Calculated properties

Task: estimate the DFT-r2SCAN result for K2BaYSe3Br (P2_1/m).
Answer: mean atomic volume 32 A^3/atom

Task: estimate the DFT-r2SCAN result for Cs2Au3 (Immm).
Answer: mean atomic volume 32 A^3/atom

Q: What does DFT-r2SCAN give for KBa2CrNbReO9 (P6_3mc)?
A: The mean atomic volume is 13 A^3/atom.

Task: estimate the r2SCAN+rVV10 result for Al2SiAs2Se2 (P-42m).
Answer: mean atomic volume 23 A^3/atom

Q: What does DFT-r2SCAN give for MnCo6Ni (Fm-3m)?
A: The mean atomic volume is 11 A^3/atom.

As measured, Li2O (Fm-3m) has a volume of 8.19 Å³/atom (diffraction).
Task: estimate the DFT-r2SCAN result for Li2O (P42/mnm).
Answer: mean atomic volume 9 A^3/atom

Q: What does DFT-r2SCAN give for Re3Ru2OsB9 (P-62m)?
A: The mean atomic volume is 10 A^3/atom.

Q: What does PBE0 give for Ca2SiO3(CN2) (P-62m)?
A: The mean atomic volume is 14 A^3/atom.